formula  space group  system  method  result  observed
orthorhombic CaFe3O5  Cmcm, #63  -  r²SCAN  maximum magnetic moment on an individual atom 3.61 μB; saturation magnetic polarisation J_s 0.00 T; FM stabilisation energy against the most favourable competing order -114 meV per magnetic atom  ordered moment 4.124 μB (for Fe, 5 K, neutron powder diffraction)
tetragonal Zn2AsI  I-42d, #122  -  perturbation theory (r2SCAN)  AMSET input high-frequency relative permittivity 7.0  -
orthorhombic TlCuZrTe3  Cmcm, #63  -  HSE  calculated energy band gap 0.29 eV  -
monoclinic Cu2ZnGeTeS3  Cm, #8  temperature: 900, carriers: electrons, doping: 19  AMSET, without screening, in r2SCAN with spin-orbit coupling  electron mobility at 900 K (AMSET) 52 cm²/(V s); Seebeck coefficient calculated with AMSET at 900 K and an electron concentration of 10¹⁹ cm⁻³ -345 uV/K  -